Calculated properties

crystal	symmetry	case	functional	remark	volume [Å³ per atom]	experimental value
ScGaAl2N4	P4/mmm	-	AM05	-	9.4	-
Fe2O3	R-3c	-1% biaxial strain in the (0001) plane	PET-OMat-S (machine-learned potential)	-	10.5	unstrained Fe2O3 (R-3c): volume = 10.09 Å³/atom (diffraction)
In2NAs	#115	4 GPa	RPBE	-	21.7	-
MoOs2Al	#225	-	PBEsol	-	14.1	-
Ni4GeSi3	R3	+0.5% biaxial strain in the (0001) plane	PET-OMat-S (machine-learned potential)	-	11.9	-
Hf2ZrMoN4	#99	-	r2SCAN	-	11.4	-
SrFe2P2	I4/mmm	-	PET-MAD-S 1.6 (machine-learned potential)	-	16.5	-
InGa2N3	Cmc21	-0.5% uniaxial strain along [100]	GFN1-xTB (tight binding)	-	14.1	-
Hf2MoN3	#164	(0001) in-plane biaxial strain of -1.2%	PET-OMAD-S (machine-learned potential)	-	10.8	-
SrAl2TiO6	#121	-	rigid-ion Morse (force field)	doubtful: it relaxed to a cell whose proportions differ from the given one's by over 8%	10.5	-
ordered BaZr0.5Ti0.5O3	#123	-	AM05	-	13.8	-
HfMo5N6	#162	-	MACE-MPA-0 (machine-learned potential)	-	10.3	-
WNb2VO8	#6	ε_[100] = -1.5%, uniaxial	PET-OMat-S (machine-learned potential)	doubtful: it relaxed to a cell whose proportions differ from the given one's by over 8%	12.0	-
cubic lithium bismuthide	#225	(001) in-plane biaxial strain of -1.2%	PBEsol	-	18.2	-
LiSrLaHf3O9	#156	-	PBE	-	14.1	-
B2 rubidium chloride	-	ε_[110] = +2.4%, uniaxial	SevenNet-l3i5 (machine-learned potential)	-	32.3	unstrained RbCl (Fm-3m): volume = 35.63 Å³/atom (diffraction)